Calculated properties

Task: estimate the PBEsol0 result for NbMnCoAl [No. 216] (-0.5% isotropic strain within the (001) plane) (remark: doubtful: the step to a band edge, which was taken from another method's bands, may not hold here).
Answer: calculated smallest direct gap 1.917 eV

Task: estimate the rev-vdW-DF2 result for Li₅PS₄Cl₂ [No. 38].
Answer: calculated smallest direct gap 2.629 eV

Task: estimate the HSE06 result for 2H-CuGaO₂.
Answer: calculated smallest direct gap 3.810 eV
When CuGaO2 (Pna21) is measured, the band gap is 1.47 eV (powder, diffuse reflectance absorption edge).

Task: estimate the r2SCAN result for HgZn₅Te₆ [No. 8] (-2% isotropic strain within the (100) plane).
Answer: calculated smallest direct gap 1.330 eV

Q: What does PW91 give for tetragonal rutile SnO₂ (-1.5% strain applied along the [100] axis)?
A: The calculated smallest direct gap is 0.707 eV.
Experiment gives unstrained SnO2 (P42/mnm) a band gap of 3.64 eV.

Task: estimate the GW (G0W0@PBE) result for cubic LaAlO₃ [No. 221] (+3% strain applied along the [001] axis).
Answer: calculated smallest direct gap 4.598 eV
Measurements on unstrained LaAlO3 (perovskite, R-3c) find a band gap of 5.6 eV.

Task: estimate the HSE06@PBE result for ordered Cd₀.₂₅Zn₀.₇₅S [No. 156].
Answer: calculated smallest direct gap 2.689 eV
Experiment gives Cd0.25Zn0.75S (alloy, P63mc) a band gap of 3.2 eV (film, optical absorption).

Q: What does HSE06@PBE give for c-BP (ε = -3% along [110], all other strain components zero)?
A: The calculated smallest direct gap is 3.832 eV.
Experiment gives BP (F-43m) a smallest direct gap of 4.25 eV (film, photo- and electroreflectance).

Task: estimate the PBEsol result for TaVO₅ [No. 10] (pressure: 10 GPa).
Answer: calculated smallest direct gap 0.910 eV

Task: estimate the HSE06 result for SrTiO₃ [No. 99].
Answer: calculated smallest direct gap 3.771 eV
Measurements on SrTiO3 (cubic perovskite, Pm-3m) find a smallest direct gap of 3.75 eV (Γ-Γ).

Q: What does HSE06 give for WMoS4 [P-6m2] (at 1 GPa)?
A: The calculated smallest direct gap is 2.045 eV.
As measured, WMoS4 (alloy, P63/mmc) at ambient pressure has a smallest direct gap of 1.92 eV (80 K, reflectance).

Task: estimate the PBE result for TaSbO5 [Pmma] (at 8 GPa).
Answer: calculated smallest direct gap 1.145 eV